Calculated properties

vdW-DF3-opt2 gives tetragonal Nb3 Ta4 V1 [P4/mmm] a formation energy from the elements of 0.0 eV atom⁻¹. DFT (r2SCAN) predicts that cubic Cu6 Ga2 N1 [Fm-3m] has a formation energy from the elements of 0.2 eV atom⁻¹. DFT (LDA) predicts that orthorhombic Al2 Ga1 In1 P1 Sb3 [Amm2] has a formation energy from the elements of -0.1 eV atom⁻¹. DFT (LDA) predicts that monoclinic Bi1 Li2 S4 Sb1 [P2/m] (remark: doubtful: it includes the strain energy of another functional's geometry) has a formation energy from the elements of -0.8 eV atom⁻¹. DFT (LDA) predicts that Sc2ZnSi2 [P4/mbm] has a formation energy from the elements of -0.8 eV atom⁻¹. DFT (r2SCAN) predicts that Y6AlGaSe4 [C2/m] has a formation energy from the elements of -1.6 eV atom⁻¹. DFT-PBEsol gives orthorhombic Cu2 Hf1 Rb2 S4 [C222] a formation energy from the elements of -1.1 eV atom⁻¹. PET-OMAD-S (machine-learned potential) predicts that trigonal Cs1 Rb1 Se1 Te1 [P3m1] has a formation energy from the elements of -0.9 eV atom⁻¹. PBEsol+SOC gives rhombohedral Ba1 H6 Pd1 [R-3m] a formation energy from the elements of -0.3 eV atom⁻¹. vdW-DF-cx predicts that InSn2 [Fmmm] has a formation energy from the elements of 0.0 eV atom⁻¹. DFT (LDA) gives trigonal Al1 In1 N4 Y2 [P3m1] a formation energy from the elements of -1.2 eV atom⁻¹. SCAN+rVV10 predicts that LaPtAlSi2 [I4mm] has a formation energy from the elements of -1.0 eV atom⁻¹. PET-OMAD-S (machine-learned potential) predicts that tetragonal Cd1 Hg1 Te4 Zn2 [I-4] has a formation energy from the elements of -0.3 eV atom⁻¹. SCAN+rVV10 gives monoclinic Cd6 Se1 Te5 [Cm] (remark: doubtful: it includes the strain energy of another functional's geometry) a formation energy from the elements of -0.5 eV atom⁻¹. DFT (r2SCAN) predicts that orthorhombic Cl6 Fr2 Na1 Tl3 [Amm2] has a formation energy from the elements of -1.6 eV atom⁻¹. optB86b-vdW gives Mg2RhAu4 [I4/mmm] a formation energy from the elements of -0.4 eV atom⁻¹. hybrid DFT (HSE06) predicts that orthorhombic Ag1 In1 Sn8 [C222] has a formation energy from the elements of 0.1 eV atom⁻¹. DFT (r2SCAN) predicts that trigonal As1 Cu1 S1 [P-3m1] has a formation energy from the elements of -0.2 eV atom⁻¹. In experiments on As1 Cu1 S1 (Pnma), the formation enthalpy is -64.11 kJ/mol (298 K, EMF with Cu+ solid electrolyte). DFT (LDA) gives trigonal As1 Ga8 P7 [P3m1] (remark: doubtful: it includes the strain energy of another functional's geometry) a formation energy from the elements of -0.4 eV atom⁻¹. SevenNet-l3i5 (machine-learned potential) gives orthorhombic Cu2 In1 Sb1 [Pmmm] (remark: doubtful: it relaxed to a cell whose proportions differ from the given one's by over 8%) a formation energy from the elements of 0.2 eV atom⁻¹. hybrid DFT (HSE06) gives InGa6P5As2 [R3m] (remark: doubtful: it includes the strain energy of another functional's geometry) a formation energy from the elements of -0.4 eV atom⁻¹. DFT (r2SCAN) gives tetragonal Cu1 Ga1 O2 [I-42d] a formation energy from the elements of -1.4 eV atom⁻¹. DFT-PBEsol gives orthorhombic Al5 N4 P1 [Imm2] a formation energy from the elements of -1.1 eV atom⁻¹. DFT (LDA) predicts that cubic Au1 Mg4 Pt3 Sb4 [P-43m] has a formation energy from the elements of -0.7 eV atom⁻¹. mBEEF gives MgCdZnS3 [R3m] (remark: doubtful: it includes the strain energy of another functional's geometry) a formation energy from the elements of -1.1 eV atom⁻¹. DFT-PBEsol predicts that monoclinic Pt3 S2 Se2 Te2 [Cm] has a formation energy from the elements of -0.4 eV atom⁻¹. hybrid DFT (HSE06) predicts that tetragonal Rh5 Ru1 [P4/mmm] (remark: doubtful: it includes the strain energy of another functional's geometry) has a formation energy from the elements of 0.0 eV atom⁻¹. DFT (r2SCAN) predicts that monoclinic O6 Sr2 Ti1 Zr1 [C2/m] has a formation energy from the elements of -3.5 eV atom⁻¹. AM05 gives tetragonal Ga1 Rh1 Zn2 [P4/mmm] a formation energy from the elements of -0.3 eV atom⁻¹. revTPSS gives orthorhombic N2 Ti3 W1 [Imm2] (remark: doubtful: it includes the strain energy of another functional's geometry) a formation energy from the elements of -1.1 eV atom⁻¹. DFT-PBEsol predicts that orthorhombic Ca2 Pb1 Sb2 [Immm] has a formation energy from the elements of -0.7 eV atom⁻¹. SCAN predicts that tetragonal Cd1 Na1 Rb1 S4 Sn1 [I-4] has a formation energy from the elements of -1.0 eV atom⁻¹.